DFT results

Crystal & Symmetry & System & Functional & Result & measured \\
\hline
MoTaN$_2$ & #164 & tungsten substituting for molybdenum (WMo), 1 in 9 & GGA-PBEsol & lattice parameter a 2.865 angstrom; cell length c 5.750 angstrom; average distance from the dopant site to its 6 nearest neighbors 2.169 angstrom; lattice volume change on a per-atom basis 0.064 % & - \\
InAu$_2$ScO$_4$ & #164 & - & GGA-PBE & lattice parameter a 3.309 angstrom; cell length c 12.38 angstrom & - \\
Pd$_6$GeSi$_2$ & #143 & aluminum substituting for silicon (AlSi) (site 1 of 2), 1 in 6 & GGA-PBE & lattice parameter a 6.666 angstrom; cell length c 3.465 angstrom; average distance from the dopant site to its 9 nearest neighbors 2.614 angstrom; lattice volume change on a per-atom basis 0.360 % & - \\
spinel cadmium indium oxide & - & - & GGA-PBEsol & lattice parameter a 9.181 angstrom & a = 9.167 Å (spinel) \\
Mg2Hg2Se3Te & P3m1 & - & GGA-PBE & lattice parameter a 4.430 angstrom; cell length c 14.37 angstrom & - \\
insoluble anhydrite (anhydrous calcium sulfate) & - & yttrium substituting for calcium (YCa), 25% Y & GGA-PBEsol & lattice parameter a 7.019 angstrom; unit-cell parameter b 6.183 angstrom; cell length c 7.034 angstrom; average distance from the dopant site to its 8 nearest neighbors 2.455 angstrom; lattice volume change on a per-atom basis 0.807 % & - \\
ordered Ge$_{0.5}$Si$_{0.5}$O$_2$ & #14 & bismuth substituting for germanium (BiGe), 1 in 8 & GGA-PBE & lattice parameter a 5.228 angstrom; unit-cell parameter b 4.428 angstrom; cell length c 5.229 angstrom; average distance from the dopant site to its 6 nearest neighbors 2.146 angstrom; lattice volume change on a per-atom basis 3.924 % & - \\
GaIn$_5$Se$_6$ & #8 & - & r²SCAN+D3(BJ) & lattice parameter a 16.95 angstrom; unit-cell parameter b 3.971 angstrom; cell length c 12.41 angstrom; density 5.385 g/cm3; average nearest-neighbor distance 2.594 angstrom; conventional unit-cell parameter β 124.4 deg & - \\
ZrSiC$_2$ & #156 & - & r2SCAN meta-GGA & lattice parameter a 3.318 angstrom; cell length c 11.20 angstrom & - \\
Ga$_2$BP$_3$ & #9 & - & DFT-LDA & lattice parameter a 6.212 angstrom; unit-cell parameter b 10.85 angstrom; cell length c 6.154 angstrom & - \\
FeB-type LaSi & Pnma & - & GGA-PBEsol & lattice parameter a 8.358 angstrom; unit-cell parameter b 3.962 angstrom; cell length c 5.985 angstrom; density 5.596 g/cm3; average nearest-neighbor distance 2.801 angstrom; separation of the closest pair of atoms 2.488 angstrom & a = 8.392, b = 3.999, c = 6.062 Å (X-ray diffraction, on the paper's own axes), density = 5.386 g/cm³ (orthorhombic, X-ray density) \\
W$_3$Nb$_2$C$_2$N$_3$ & #156 & phosphorus substituting for carbon (PC) (site 2 of 2), 1 in 8 & GGA-PBEsol & lattice parameter a 2.929 angstrom; cell length c 14.36 angstrom; average distance from the dopant site to its 6 nearest neighbors 2.329 angstrom; lattice volume change on a per-atom basis 1.994 % & - \\
TiCrP & P-62m & - & GGA-PBE & lattice parameter a 6.405 angstrom; cell length c 3.241 angstrom; density 5.661 g/cm3; average nearest-neighbor distance 2.404 angstrom; separation of the closest pair of atoms 2.295 angstrom & a = 6.4, c = 3.29 Å (diffraction) \\
PtTe$_2$ (platinum ditelluride) & - & free-standing 2D crystal & GGA-PBE & lattice parameter a 4.014 angstrom; thickness excluding van der Waals radii 2.777 angstrom & - \\
Ni$_2$B (dinickel boride) & #140 & - & r2SCAN meta-GGA & lattice parameter a 4.928 angstrom; cell length c 4.214 angstrom & a = 4.989, c = 4.246 Å (CuAl2 type, X-ray powder diffraction) \\
Mo$_2$W$_2$S$_5$Se$_3$ & #156 & antimony substituting for selenium (SbSe) (site 2 of 3), 11.1% Sb & r²SCAN+D3(BJ) & lattice parameter a 3.214 angstrom; cell length c 25.50 angstrom; average distance from the dopant site to its 3 nearest neighbors 2.774 angstrom; lattice volume change on a per-atom basis 0.895 % & - \\